Calculated properties

FrRbCu<sub>2</sub>Te<sub>2</sub> (C2/m) was studied in HSEsol, where its V/N equals 31.9 Å³ per atom. Within PET-OMat-S (machine-learned potential), Cs<sub>2</sub>LiIrBr<sub>6</sub> (P-3m1) is found to have a V/N of 34.1 Å³ per atom. TaSe<sub>2</sub> (R-3m) was studied in optPBE-vdW, where its V/N equals 23.6 Å³ per atom. As measured, TaSe2 (P63/mmc) has a volume of 21.75 Å³/atom (diffraction). Within r2SCAN, stannite Cu2CdGeSe4 (I-42m) (+0.8% uniaxial strain along [100]) is found to have a V/N of 23.1 Å³ per atom. Within PBEsol, GeHfO4 (Cmmm) is found to have a V/N of 11.0 Å³ per atom. In experiments on GeHfO4 (I41/a), the volume is 10.34 Å³/atom (diffraction). Within PBEsol, MgCN<sub>2</sub> (R-3m) is found to have a V/N of 10.8 Å³ per atom. ScTaAl<sub>4</sub> (F-43m) was studied in BEEF-vdW, where its V/N equals 16.7 Å³ per atom. Y<sub>3</sub>CuZn<sub>2</sub>Al<sub>3</sub> (P-62m) was studied in PBEsol, where its V/N equals 19.2 Å³ per atom. Within HISS, MgZr3N (Pmmm) (-3.6% uniaxial strain along [100]) is found to have a V/N of 18.5 Å³ per atom. orthorhombic YInO<sub>3</sub> (at 1.5 GPa) was studied in HISS+SOC, where its V/N equals 12.6 Å³ per atom. In the lab, YInO3 (P63cm) at ambient pressure shows a volume of 13.86 Å³/atom (diffraction). In<sub>4</sub>NAs<sub>3</sub> (P3m1) was studied in PBEsol, where its V/N equals 24.8 Å³ per atom. BaCaScTaO<sub>6</sub> (F-43m) was studied in r2SCAN+D3(BJ)-ATM, where its V/N equals 13.3 Å³ per atom. Within r2SCAN, Heusler ScCu<sub>2</sub>In (Fm-3m) (-1% biaxial strain in the (001) plane) is found to have a V/N of 16.0 Å³ per atom. Experiment gives unstrained ScCu2In (Fm-3m) a volume of 16.09 Å³/atom (diffraction). Within rVV10, SiTe<sub>2</sub> (C2/c) (remark: doubtful: it relaxed to a cell whose proportions differ from the given one's by over 8%) is found to have a V/N of 34.7 Å³ per atom. Within LDA, Na<sub>2</sub>InAlSe<sub>4</sub> (I-4) is found to have a V/N of 26.9 Å³ per atom. Heusler Co<sub>2</sub>MnSb was studied in PET-OMat-S (machine-learned potential), where its V/N equals 13.5 Å³ per atom.